Simulation summary

According to r2SCAN, a neutral rhodium interstitial in Zr2TiRh3 (space group No. 71) (36-atom cell, from the pure elements) (remark: doubtful: two programs disagree under PBEsol) has a formation energy E_f of 2.8 eV.
At the BEEF-vdW level, ZrTaSe2Te2 (space group No. 12) shows a DOS near E_F (about ±0.4 eV) of 0.413 states/eV per atom.
At the r²SCAN+D3(BJ)-ATM level, ordered Ga0.5Al0.5P (001) (space group No. 10) (19.4 Å film) shows a surface formation energy of 0.5 J/m^2.
According to PBEsol, tungsten substituting for vanadium (site 1 of 2) in TaV3Mo4 (space group No. 47) (1 in 12) has a DOS near E_F (about ±0.4 eV) of 0.752 states/eV per atom.
At the r2SCAN level, Ba3Y4O9 (space group No. 146) shows a formation enthalpy of -3.5 eV per atom.
According to r2SCAN, NbAg (space group Pm-3m) has a ρ of 9.353 g cm⁻³, a mean NN distance of 2.850 Å, a mean nearest-neighbour (NN) distance of niobium for a coordination number of 8 of 2.850 Å and a mean nearest-neighbour (NN) distance of silver for a coordination number of 8 of 2.850 Å.
According to optB86b-vdW, the neutral titanium vacancy (site 6 of 6) in Ti6PtNiSi8 (space group No. 6) (32-atom cell) has a DOS near E_F (about ±0.4 eV) of 0.601 states/eV per atom.
At the PBEsol level, Li2TlAsSe4 (space group No. 121) shows a B_0 of 27 GPa.
At the r2SCAN level, MoCo8 (001) (space group No. 139) (3.5 Å film) (remark: doubtful: the cell isn't fully relaxed) shows a WF of 4.5 eV.
According to r2SCAN, a neutral Al vacancy (site 1 of 2) in GaAl2BAs4 (space group R3m) (32-atom cell) has a mean radial displacement of the defect's first coordination shell (positive outward) of -0.129 Å and a greatest distance moved by any host atom of 0.191 Å.
At the r²SCAN+rVV10 level, Pb4SnS5 (100) (space group No. 87) (18.6 Å film) (remark: doubtful: the cells may differ in a second way, such as a distortion that only some of them made, so their differences needn't come from the stated change) shows a calculated smallest valence-to-conduction band gap at the same k-point of 1.049 eV.
At the r²SCAN+rVV10 level, a hafnium substitutional in α-Co (space group No. 194) (1 in 36) (remark: doubtful: it includes the strain energy of another functional's geometry) shows a substitution energy E_sub of 0.4 eV.
According to r²SCAN+SOC, Mg4AgGa5 (space group No. 123) (remark: doubtful) has a DOS near E_F (about ±0.2 eV) of 0.295 states/eV per atom.
At the SCAN level, magnesium substituting for aluminum (site 2 of 4) in kyanite (Al2SiO5) (1 in 8) (remark: doubtful: it includes the strain energy of another functional's geometry) shows a substitution energy E_sub of 3.7 eV.
According to LDA (VWN), a (111)-oriented slab of Ir3Rh (about 9 Å thick, with Zr for the outermost Rh) has a calculated bandgap of 0.0 eV.
According to MACE-MPA-0 (machine-learned potential), CsPdO6I (space group No. 149) has a c44 of 4.94 GPa, a VRH Poisson's ratio of 0.326, an aggregate compressional wave velocity V_P of 3.350 km s⁻¹, a shear sound speed (polycrystalline) of 1.703 km s⁻¹ and a Debye temperature from elastic wave velocities of 214.9 K.
At the r2SCAN level, the (100) surface of Ta2NbWRu2 (space group Cmmm) (6.7 Å film) shows a mean NN distance of 2.687 Å, a separation of the film's two opposite outermost atomic planes of 4.489 Å and a shortest interatomic distance d_min of 2.597 Å.
Experiment gives Cu2SiS3 (Cc) a band gap of 2.56 eV (powder). According to MN12-SX, Cu2SiS3 (space group No. 36) has a calculated largest energy gap near the Fermi level of 2.572 eV and a calculated HOMO-LUMO energy gap ΔE_HL of 2.572 eV.
At the BEEF-vdW level, Pb substituting for Sn (site 2 of 3) in La2Ni3IrSn4 (space group C222) (1 in 12) shows a DOS near E_F (about ±0.4 eV) of 0.673 states/eV per atom.
At the HSEsol level, iodine substituting for tellurium (site 1 of 3) in Y3GeTe2 (space group No. 12) (1 in 12) shows a DOS near E_F (about ±0.4 eV) of 0.291 states/eV per atom.
At the PET-MAD-S 1.6 (machine-learned potential) level, Ti3GaC (space group C2/m) shows an arithmetic mean of the Voigt and Reuss shear moduli of 86.13 GPa, an isotropic Young's modulus in the Voigt–Reuss–Hill (VRH) scheme of 211.4 GPa, a VRH Poisson's ratio of 0.228, an aggregate compressional wave velocity V_P of 6.810 km s⁻¹, a shear sound speed (polycrystalline) of 4.045 km s⁻¹ and a Debye temperature from elastic wave velocities of 550.5 K.
At the PBEsol level, Y4InS3 (space group No. 139) shows a B_0 of 82 GPa.
At the PBEsol level, the (100) surface of BaZn2Al5 (space group Immm) (4.2 Å film) shows a WF of 4.0 eV.
At the MS-PBEl level, Mg2Pd (space group No. 141) shows a DOS near E_F (about ±0.4 eV) of 0.388 states/eV per atom.